Calculations on NaK4Cl5 (R-3m) with MACE-MPA-0 (machine-learned potential) yield an atomic volume of 31 A^3/atom.
With PBE, we obtain for AgAu2Sn (F-43m) an atomic volume of 20 A^3/atom.
With PBE, we obtain for CsS2O6 (Fd-3m) an atomic volume of 11 A^3/atom.
Calculations on ZrMn6O8 (R-3m) with PBE+U yield an atomic volume of 12 A^3/atom.
Calculations on SnTiS4 (P-6m2) with rVV10 yield an atomic volume of 21 A^3/atom.
Calculations on Zn2Cu3Ni6Nd (P63/mmc) with PBE yield an atomic volume of 13 A^3/atom.
When TiCaO3 (Pnma) is measured, the volume is 11.18 Å³/atom (diffraction). Calculations on cubic TiCaO3 (Pm-3m) with PET-OMat-S (machine-learned potential) yield an atomic volume of 12 A^3/atom.
Calculations on MgI2O6 (P3) with PET-OMAD-S+D3(BJ) (machine-learned potential) (remark: doubtful: it relaxed to a cell whose proportions differ from the given one's by over 8%) yield an atomic volume of 13 A^3/atom.
Calculations on AlInCdO4 (R3m) (pressurized to 15 GPa) with PBE yield an atomic volume of 12 A^3/atom.
Calculations on GaInNAs (P3m1) with SevenNet-l3i5 (machine-learned potential) yield an atomic volume of 20 A^3/atom.
With MACE-MPA-0+D3(BJ) (machine-learned potential), we obtain for Ga6Al2Te3Se3S2 (Pm) (pressurized to 6 GPa) an atomic volume of 22 A^3/atom.
With PET-OMAD-S (machine-learned potential), we obtain for Zr3Hf2N5 (R-3m) (uniaxial strain ε = +2.4% along [1-100]) an atomic volume of 12 A^3/atom.
Experiment gives HfO2 (P21/c) at ambient pressure a volume of 11.53 Å³/atom (diffraction). Calculations on HfO2 (P42/nmc) (pressurized to 9 GPa) with r2SCAN yield an atomic volume of 11 A^3/atom.
In the lab, Ta2O5 (Pmmm) shows a volume of 12.73 Å³/atom (diffraction). Calculations on B-Ta2O5 (C2/c) with PBEsol yield an atomic volume of 12 A^3/atom.
With PBEsol, we obtain for Mg2SSe (P-4m2) an atomic volume of 24 A^3/atom.
With SevenNet-0 (machine-learned potential), we obtain for RuCo3Si4 (R3) (+1% uniaxial strain along [1-100]) an atomic volume of 11 A^3/atom.
With SCAN, we obtain for AlInO3 (R3m) an atomic volume of 11 A^3/atom.
With r2SCAN, we obtain for RuScGe (P-62m) ((0001) biaxial strain, ε = -2.4%) an atomic volume of 16 A^3/atom.
With PET-OMat-S (machine-learned potential), we obtain for AgNbZrLi (Pmm2) ((100) biaxial strain, ε = +1%) an atomic volume of 19 A^3/atom.
With PBEsol, we obtain for Mg2CdZnO4 (C2/m) an atomic volume of 10 A^3/atom.
Calculations on Al2MgS2Se2 (I41md) ((001) biaxial strain, ε = +3.6%) with PBEsol yield an atomic volume of 21 A^3/atom.
With PBE, we obtain for Cu2CaO2 (I41/amd) (uniaxial strain ε = +0.8% along [110]) an atomic volume of 14 A^3/atom.
Calculations on Sn3Fe13 (Pm-3m) (pressurized to 2.5 GPa) with PBEsol yield an atomic volume of 12 A^3/atom.
With PBEsol, we obtain for Fe2CaO4 (Cmcm) (uniaxial strain ε = -2% along [001]) an atomic volume of 10 A^3/atom.
When V (Im-3m) at ambient pressure is measured, the volume is 13.72 Å³/atom (diffraction). Calculations on V (Im-3m) (at 20 GPa) with EAM (force field) yield an atomic volume of 13 A^3/atom.
With r2SCAN, we obtain for Ti3Zr2N5 (C2/m) (uniaxial strain ε = +2% along [001]) an atomic volume of 11 A^3/atom.
Calculations on Sn2S3Se (P3m1) with PBEsol+D3(BJ) yield an atomic volume of 22 A^3/atom.
Calculations on Cs2Ge2Cl3Br3 (Cm) (pressurized to 0.5 GPa) with PBEsol yield an atomic volume of 31 A^3/atom.
Calculations on Ru9Nb2Ta (P-3m1) ((10-10) biaxial strain, ε = -2.4%) with PET-OMat-S (machine-learned potential) yield an atomic volume of 14 A^3/atom.
With LDA, we obtain for BZrN2Cl (I-4m2) an atomic volume of 13 A^3/atom.
Calculations on Ti2ZrBa3O9 (P4mm) ((001) biaxial strain, ε = +2%) with SCAN yield an atomic volume of 14 A^3/atom.
With PBE, we obtain for Co2ErLuC4 (Pmc21) an atomic volume of 10 A^3/atom.